Calculated properties

crystal, symmetry, system, expt., theory, remark, result
ordered GaP0.5As0.5, Pm, +1.2% equibiaxial strain in (010), -, GLLB-SC, doubtful, electron effective mass m* 0.19 m₀
ZnHgSeTe, Pmm2, +3% equibiaxial strain in (001), -, DFT-PBEsol, -, strain-induced change in total energy 7.408 meV/atom; mean biaxial stress (tension positive) 1.445 GPa
Pb5Hf4ZrO15, Cmm2, -1% equibiaxial strain in (001), -, MACE-MPA-0 (machine-learned potential), -, average volume per atom 15 A^3/atom
MgSnO2, Imma, -, -, PBE+D3(BJ), -, maximum first-shell Mg–neighbour separation r_max 2.002 Å
FePt2Cu, Pmmm, uniaxially strained by +2% along [010], -, DFT-PBE, -, net magnetic moment μ 0.0 μB/atom
MoReSe4, -, "sheet, +3% biaxial strain in its plane", -, DFT-PBEsol, -, average distance from each atom to its closest neighbor 2.507 Å; out-of-plane distance between the outermost atoms 3.461 Å; min. Se–1NN distance 2.487 Å; maximum first-shell Se–neighbour separation r_max 2.596 Å
CdI2-type magnesium diiodide, -, +1% equibiaxial strain in (0001), "unstrained MgI2 (CdI2 type, P-3m1): a = 4.14 Å; unstrained MgI2 (P-3m1): density = 4.43 g/cm³ (observed density)", PBE+D3(BJ), -, a-axis length 4.162 Å; unit-cell edge length c 6.787 Å; crystallographic density D_x 4.535 g cm⁻³; average distance from each atom to its closest neighbor 2.922 Å; min. I–1NN distance 2.922 Å; maximum first-shell I–neighbour separation r_max 2.922 Å
Bi3SbS6, -, sheet, -, PBE0@PBE, doubtful, conduction band minimum below the vacuum level 4.8 eV
Ga3AlN4, Cm, -, -, GFN1-xTB (tight binding), -, average volume per atom 13 A^3/atom
CoFe, Pm-3m, -, volume = 11.66 Å³/atom (diffraction), EAM (force field), -, average volume per atom 11 A^3/atom
Zr10Al7, P-31m, -, -, BLYP, -, calculated bandgap 0.0 eV
GeSi2N4, Pm, -, -, RPBE, -, hole effective mass (harmonic mean over directions) 1.240 m₀